DFT results

r²SCAN gives Li2MnCrO4 (C2/c) a V/N of 8.9 Å³/atom.

r²SCAN predicts that zircon lutetium vanadate has a V/N of 12.8 Å³/atom. As measured, it has a volume of 12.80 Å³/atom (298 K, diffraction).

rev-vdW-DF2 predicts that ordered Al₂CSe₀.₅S₀.₅ (I-4, #82) has a V/N of 16.0 Å³/atom.

r²SCAN+rVV10 predicts that Ge1 Si1 Te3 (C2/m, #12) has a V/N of 31.4 Å³/atom.

r²SCAN gives La5IrSe4 (I4/m) a V/N of 28.7 Å³/atom.

HSE gives HfAsSe (Immm) a V/N of 20.1 Å³/atom.

r²SCAN gives Cd4 O1 S3 (Pmn2₁, #31) a V/N of 22.7 Å³/atom.

r²SCAN predicts that Ag1 Ir2 (P-3m1, #164) has a V/N of 15.1 Å³/atom.

r²SCAN+rVV10 predicts that Bi2TeS2 (R3m) has a V/N of 28.8 Å³/atom.

r²SCAN+rVV10 gives Gd2 Se5 Sn1 (Pbam, #55) a V/N of 24.1 Å³/atom.

HSE gives Cu3 Ga1 In2 Se6 (C2, #5) a V/N of 23.9 Å³/atom.

HSE gives Li1 N3 Si2 (Cmc2₁, #36) a V/N of 9.7 Å³/atom.

r²SCAN gives Na3BiO4 (P2/c) a V/N of 12.9 Å³/atom. Measurements on it find a volume of 13.08 Å³/atom (diffraction).

r²SCAN predicts that cubic strontium tin oxide has a V/N of 13.4 Å³/atom. As measured, SrSnO3 (Pnma) has a volume of 13.13 Å³/atom (diffraction).

r²SCAN+rVV10 predicts that TaGe2 (P6222) has a V/N of 15.9 Å³/atom. In the lab, it shows a volume of 15.79 Å³/atom (diffraction).

r²SCAN predicts that Nb1 Ni4 P2 (P4₂/mnm, #136) has a V/N of 11.6 Å³/atom.